Simulation summary

Al2BaGeO6 (R-3, no. 148) was studied in HSE06 hybrid DFT, where its calculated band gap equals 5.64 eV.

Within HSE06 hybrid DFT, ScCuSSe (C2/m) is found to have a formation enthalpy of -1.42 eV/atom.

Within PET-OMat-S (machine-learned potential), AgAlLaY (P4mm, no. 99) is found to have a mean atomic volume of 25.7 Å³ per atom.

Within DFT-LDA, CMgN2 (C2/m, no. 12) (remark: doubtful) is found to have an average electron effective mass of 0.88 m_0.

Within MACE-MPA-0 (machine-learned potential), PbMg4SSe4 (R3m) is found to have a lowest ω_opt(Γ) (< 0 if imaginary) of 43.71 cm^-1.

Within HSE06 hybrid DFT, Cs2InBiI6 (R3) (+2.25% shear strain between [1-100] and [0001]) (remark: doubtful: the cells may differ in a second way, such as a distortion that only some of them made, so their differences needn't come from the stated change) is found to have a calculated band gap of 0.78 eV.

Ni3Co2 (C2/c) was studied in r2SCAN meta-GGA, where its ⟨dNN⟩ (Ni site, 12-fold coordination) equals 2.465 Å.

Cr2LuO8Y (I-4m2, no. 119) (ferromagnetic) was studied in WC, where its density of states N(E) averaged over approximately EF ± 0.4 eV equals 0.398 states/eV per atom, its spin polarization around the Fermi energy equals 95.03 % and its maximum local spin moment equals 0.899 μ_B.

TiSn3S8 (R-3m) (+2% biaxial strain in the (11-20) plane, other dimensions held) was studied in DFT (PBEsol), where its E_strained − E_unstrained equals 4.779 meV/atom and its mean in-plane stress (negative in compression) equals 1.938 GPa.

Hf4Ta4TeSe3 (I4mm) was studied in r2SCAN+rVV10+SOC, where its mean atomic volume equals 20.8 Å³ per atom.

K2Se2Zn (Ibam, no. 72) was studied in DFT (PBEsol), where its formation enthalpy equals -1.03 eV/atom.

Within DFT (PBEsol), YPd4Cu2Si (R-3m) (+0.75% biaxial strain in the (0001) plane) is found to have a mean atomic volume of 15.0 Å³ per atom.

Within PET-OMAD-S (machine-learned potential), Cd3Hg4STe6 (R3m, no. 160) is found to have a Voigt–Reuss–Hill shear modulus of 12.37 GPa, a Hill Young's modulus EH of 33.78 GPa, a stiffness matrix element C11 of 63.01 GPa, a stiffness matrix element C12 of 33.92 GPa, a stiffness matrix element C13 of 28.69 GPa and a stiffness matrix element C33 of 69.52 GPa.

CoGeV (I4mm, no. 107) was studied in DFT (PBEsol), where its lowest ω_opt(Γ) (< 0 if imaginary) equals 185.0 cm^-1.

Within DFT (PBEsol), CuNiPtSc (Pmmm, no. 47) is found to have an a-axis length of 3.672 Å, a unit cell dimension b of 3.825 Å, a c-axis lattice parameter of 3.907 Å, a calculated density of 10.96 g/cm³ and a mean distance to the closest neighbouring atom of 2.651 Å.

Within SevenNet-l3i5 (machine-learned potential), Ni6Al5Si (Cmmm) is found to have a bulk modulus B0 of 169 GPa.

Within PET-OMat-S (machine-learned potential), MgSe2Te4Zn5 (P3m1, no. 156) ((0001)-plane biaxial strain: -1.2%) is found to have a mean atomic volume of 27.8 Å³ per atom.

When C2H9N4O4P (Cc) at ambient pressure is measured, the volume is 9.31 Å³/atom (293 K, diffraction). Within r2SCAN+D4, C2H9N4O4P (Cc, no. 9) (at a pressure of 1 GPa) is found to have a mean atomic volume of 8.5 Å³ per atom.

Within PET-OMAD-S (machine-learned potential), Ag6GaZn (P-6m2, no. 187) is found to have a stiffness matrix element C44 of 22.89 GPa, a Poisson's ratio (Voigt–Reuss–Hill average) of 0.378, a polycrystalline longitudinal sound velocity of 3.838 km/s, a S-wave velocity of the polycrystalline material of 1.703 km/s and a Debye temperature from elastic constants of 226.6 K.

S2V (Fd-3m, no. 227) was studied in MS-PBEl, where its net magnetization equals 0.33 μ_B/atom.

In experiments on GaGeMn (P4/nmm), the ordered moment is 1.66 μB (Cu2Sb type, for Mn, M(I) site). Within rSCAN, GaGeMn (P4/nmm, no. 129) is found to have a density of states N(E) averaged over approximately EF ± 0.2 eV of 0.414 states/eV per atom, a spin polarization around the Fermi energy of 34.83 % and a maximum local spin moment of 2.658 μ_B.

Pb5Se6Zn (C2/m, no. 12) (under uniaxial strain of +3% in the [001] direction, other dimensions fixed) was studied in r2SCAN meta-GGA, where its mean distance to the closest neighbouring atom equals 2.804 Å, its minimum first-shell coordination distance d_min of Zn equals 2.428 Å and its first-shell Zn bond distance (max.) equals 2.428 Å.

Within r2SCAN meta-GGA, Ni2Ru5Si4 (P3m1, no. 156) (lattice fixed to that of Ru5Ni2Ge4) is found to have a mean distance to the closest neighbouring atom of 2.475 Å and an average first-shell bond length around the Si site of 2.636 Å.

Within DFT (PBEsol), ordered Ni3Si0.5Ge0.5 (P4/mmm, no. 123) (uniaxial strain ∥ [100]: +1%) is found to have a mean atomic volume of 10.7 Å³ per atom.

GeLa2Mg6Si (Amm2, no. 38) was studied in r2SCAN meta-GGA, where its calculated density equals 3.565 g/cm³, its mean distance to the closest neighbouring atom equals 2.819 Å, its a-axis length equals 6.208 Å, its unit cell dimension b equals 6.210 Å, its c-axis lattice parameter equals 12.67 Å and its average first-shell bond length around the Mg site equals 2.883 Å.

When NY (Fm-3m) is measured, the volume is 14.65 Å³/atom (diffraction). B1 NY was studied in WC, where its mean atomic volume equals 14.4 Å³ per atom.

Within r2SCAN meta-GGA, CaN2Zr (R-3m, no. 166) is found to have a lowest ω_opt(Γ) (< 0 if imaginary) of 132.6 cm^-1.

Ca2GeZn (Fm-3m, no. 225) was studied in PET-OMat-S (machine-learned potential), where its polycrystalline longitudinal sound velocity equals 4.554 km/s, its S-wave velocity of the polycrystalline material equals 2.838 km/s and its Debye temperature from elastic constants equals 320.9 K.

Within MACE-MPA-0 (machine-learned potential), CsGa5S8 (C2/m, no. 12) (remark: doubtful: it relaxed to a cell whose proportions differ from the given one's by over 8%) is found to have a lowest ω_opt(Γ) (< 0 if imaginary) of 24.03 cm^-1.

Ge2O4Sn (Pmc21, no. 26) was studied in MVS, where its calculated band gap equals 1.79 eV.

BaCdCu2P2 (P-3m1, no. 164) was studied in DFT (PBEsol), where its calculated band gap equals 0.00 eV.

Within HSE06+D3, F2H2Sn (C2/c, no. 15) (at a pressure of 2 GPa) (remark: doubtful: it relaxed to a cell whose proportions differ from the given one's by over 8%) is found to have a mean atomic volume of 11.8 Å³ per atom.